Simulation summary

HSE run on Cu3VS3Te [R3m] finished: mean atomic volume = 22 Å3/atom
GGA-PBEsol run on Si [C2/m], at 1 GPa finished: mean atomic volume = 21 Å3/atom [measured: Si (Fd-3m) at ambient pressure: volume 20.02 Å³/atom (diffraction)]